First-principles data

| formula | symmetry | method | volume [Å³/atom] | lab value |
|---|---|---|---|---|
| Sc4AsSeS2 | P2/m | r²SCAN | 19 | - |
| SmAgSi | P-62m | r²SCAN | 21 | - |
| Mg2CdZn2S5 | I-4m2 | r²SCAN | 22 | - |
| Sc4Ag3 | I4/mmm | r²SCAN | 21 | - |
| LiLu(CN2)2 | Pbcn | r²SCAN | 13 | - |
| Ba2Pt4AgAs3 | P-4m2 | r²SCAN | 21 | - |
| SrAg2Si2 | P4/nmm | r²SCAN | 20 | SrAg2Si2 (I4/mmm): volume = 20.11 Å³/atom (diffraction) |
| MnNi2PtN | P4/mmm | r²SCAN | 11 | - |
| CoPd2Ag | R-3m | r²SCAN | 15 | - |
| Sr3In2Sn9 | Immm | r²SCAN | 30 | - |
| LiAgZn2F6 | C2/c | r²SCAN | 15 | - |
| SrRh2Sn2 | I4/mmm | r²SCAN | 23 | - |
| TlTmCdCl6 | P-31c | r2SCAN+rVV10 | 30 | - |
| Na3NpF7 | Cm | r²SCAN | 15 | - |
| Sr2BN2H | Pnma | r²SCAN | 16 | - |
| ZnGa2Al9 | P4/mmm | r²SCAN | 16 | - |